[vdW-DF-C09] hexagonal MoCoGe [P6_3mc], under 6 GPa pressure: density of electronic states g(E) within roughly 0.2 eV on either side of the Fermi level = 1.040 states/eV per atom
[HSE06] GaAl2N3 [Amm2]: mass density = 4.510 g/cm^3, ⟨dNN⟩ = 1.895 Å, a = 4.330 Å, cell parameter along the b axis = 3.293 Å, unit-cell parameter c = 17.11 Å, ⟨dNN⟩ (Ga site, 5-fold coordination) = 2.017 Å
[HSE06+D3(BJ)] HfTe3 [Cmcm]: theoretical Eg = 0.0 eV
[MACE-MPA-0 (machine-learned potential)] delta-NbNi3, +2.25% [010]/[100] shear strain: energy difference ΔE with respect to the unstrained lattice = 1.567 meV per atom, shear stress σs = 1.785 GPa
[MACE-MPA-0 (machine-learned potential)] monoclinic NaO2Br [C2/c]: incompressibility = 25 GPa
[PBEsol] tetragonal Sr2RuO4 (distrontium ruthenate) [I4/mmm], under 15 GPa pressure: average volume per atom = 12 Å³ per atom; vs observed: Sr2RuO4 (I4/mmm) at ambient pressure: volume = 13.63 Å³/atom (295 K, diffraction)
[BEEF-vdW] beta-lithium orthotantalate, uniaxial [100] strain of -1%: theoretical Eg = 4.8 eV; vs observed: unstrained Li3TaO4 (C2/c): smallest direct gap = 4.85 eV (diffuse reflectance)
[HSE06] orthorhombic Nb3MoN3 [Immm] (remark: doubtful: it includes the strain energy of another functional's geometry): E_form = -0.9 eV atom⁻¹